Computed values

[r2SCAN0] alpha-dysprosium sesquisulfide, single point on the r2SCAN geometry (remark: 4f levels left out): theoretical E_gap = 2.37 eV; vs measured: band gap = 1.77 eV (orthorhombic)
[LDA] LiF in Fm-3m: polycrystalline shear modulus G = 62.3 GPa, polycrystalline elastic modulus E = 151 GPa, ν_iso = 0.211, elastic stiffness constant C11 = 159 GPa, elastic stiffness constant C12 = 51.0 GPa, elastic stiffness constant C13 = 51.0 GPa; vs measured: shear modulus = 49 GPa, Young's modulus = 91 GPa, Poisson's ratio = 0.225, C11 = 114.4 GPa (298 K, ultrasonic pulse superposition), C12 = 47 GPa (single crystal, Brillouin scattering)
[vdW-DF-cx] ZrAu2 in I4/mmm: net spin moment = 0.00 Bohr magnetons per atom
[G0W0@r2SCAN, plus r2SCAN's shift by spin-orbit coupling] K3B6O10Br in R3m, on the r2SCAN structure: theoretical E_gap = 8.46 eV
[r2SCAN0] L12 ZrRh3 in Pm-3m: ΔHf = -0.95 eV/atom
[optB86b-vdW] EuGa2Se4 in Fddd: net spin moment = 0.00 Bohr magnetons per atom
[LDA] AlB2-type LuB2 in P6/mmm: lattice constant a = 3.181 angstrom, c-axis length = 3.621 angstrom; vs measured: a = 3.246, c = 3.704 Å (hexagonal)
[r2SCAN+rVV10] hexagonal vanadium disilicide: cell volume per atom = 12.4 A^3/atom; vs measured: volume = 12.82 Å³/atom (diffraction)